DFT results

| Crystal | Symmetry | System | Theory | Result | experimental value |
|---|---|---|---|---|---|
| L21 Co2GeZn | - | - | WC | magnetic moment 0.00 μB per atom | - |
| bismuth tellurochloride | P63mc, hexagonal | -1% (0001) biaxial strain | HSE06@PBE | calculated smallest direct gap 1.816 eV | BiTeCl (P63mc): band gap 0.77 eV (an absorption edge that doping may raise slightly, at 5 K, by infrared transmission, on thin flakes) |